* KLiH2O2 (space group Pm, no. 6), -1% biaxial strain parallel to (100): PBE energy relative to the unstrained cell 0.519 meV/atom, mean in-plane stress, positive in tension -0.393 GPa
* SnZn3Hf4O12 (space group Im-3, no. 204): PBEsol energy of formation -2.67 eV/atom
* Ga4N3As (space group P3m1, no. 156): PBE energy of formation -0.18 eV/atom
* La2YTiO6 (space group P4/mmm, no. 123), P = 8 GPa: CHGNet 0.3.0 (machine-learned potential) volume 13.8 Å³/atom
* tantalum(V) oxide (Ta2O5) (space group Pmmn, no. 59), uniaxially strained by -3% along [001]: GLLB-SC calculated band gap 4.49 eV; vs experiment: unstrained Ta2O5 (phase not stated): band gap 3.9 eV
* strontium molybdate(IV) (SrMoO3) (space group Pm-3m, no. 221), P = 20 GPa: PBE density of states within about 0.2 eV of the Fermi level 0.329 states/eV per atom
* rubidium fluosilicate (Rb2SiF6) (space group Fm-3m, no. 225), uniaxially strained by +0.5% along [111]: PBEsol (remark: without LO-TO splitting) top optical phonon 713 cm-1; vs experiment: unstrained Rb2SiF6 (Fm-3m): highest zone-centre phonon 732 cm⁻¹ (powder, infrared absorption in Nujol mull)
* Cs2IBr (space group Fm-3m, no. 225), +1.6% biaxial strain in (001), no Poisson relaxation: PBE calculated smallest direct gap 3.791 eV
* Pb5Ge2Si5 (space group Pmm2, no. 25): PBEsol density 6.493 g/cm³, mean distance to the nearest neighbour 2.576 Å, lattice constant a 4.192 Å, lattice constant b 4.313 Å, lattice constant c 18.70 Å, mean distance from the Pb site to its 4 nearest neighbours 2.734 Å
* Bi4PO4I (space group C2/m, no. 12): HSE06 calculated smallest direct gap 1.010 eV
* NaFeO2 (space group R-3m), spins alternating (11-20) planes: rev-vdW-DF2 calculated band gap 0.00 eV
* La2RuAlO6 (space group I4/m, no. 87): MACE-MPA-0 (machine-learned potential) volume 11.9 Å³/atom
* La3Sn4 (space group Cmcm, no. 63), uniaxially strained by -1.5% along [010]: PBE+D3(BJ) density of states within about 0.4 eV of the Fermi level 0.502 states/eV per atom
* W3Re (space group Pm-3n, no. 223): r²SCAN energy of formation 0.02 eV/atom
* TlNa2 (space group P6/mmm, no. 191): PBEsol density 5.022 g/cm³, mean distance to the nearest neighbour 3.170 Å, lattice constant a 5.465 Å, lattice constant c 3.201 Å, mean distance from the Na site to its 11 nearest neighbours 3.372 Å
* InGa4N5 (space group R3m), -3% biaxial strain in the (0001) plane: PET-OMat-S (machine-learned potential) energy relative to the unstrained cell 26.12 meV/atom, mean in-plane stress, positive in tension -11.62 GPa
* Hf5ZrN6 (space group P-3m1): LDA density of states within about 0.4 eV of the Fermi level 0.320 states/eV per atom
* CoFe (space group Cmm2, no. 35), +4.5% biaxial strain parallel to (010): WC density of states at the Fermi level 1.043 states/eV per atom, spin polarisation near the Fermi level -63.77 %, largest spin moment on one atom 2.614 μB; vs experiment: unstrained Fe0.5Co0.5 (alloy): ordered moment 2.9 μB (for Fe, neutron diffraction)
* NiCoO2 (space group R-3m, no. 166): LDA mean Fermi velocity 2.250 10⁵ m/s
* TiNbCu6 (space group Pmm2, no. 25): r²SCAN volume 12.9 Å³/atom
* ScMnNi2P2 (space group Pmn2_1, no. 31), +3% biaxial strain in (001), no Poisson relaxation: SevenNet-0 (machine-learned potential) energy relative to the unstrained cell 21.07 meV/atom, mean in-plane stress, positive in tension 8.341 GPa
* TaTi3Si2Ge2 (space group Pmmm), -1.5% biaxial strain in the (100) plane: MACE-MPA-0 (machine-learned potential) energy relative to the unstrained cell 3.951 meV/atom, mean in-plane stress, positive in tension -2.675 GPa
* manganese tetraphosphide (MnP4) (space group I4/mmm, no. 139), initial symmetry I4/mmm: PBEsol (remark: not the ground state) energy of formation 0.10 eV/atom
* platinum(IV) sulfide (PtS2) (space group P-3m1, no. 164), -1% biaxial strain parallel to (0001): MACE-MPA-0+D3(BJ) (machine-learned potential) (remark: doubtful: it relaxed to a cell whose proportions differ from the given one's by over 8%) volume 18.4 Å³/atom; vs experiment: unstrained PtS2 (P-3m1): volume 18.26 Å³/atom (diffraction)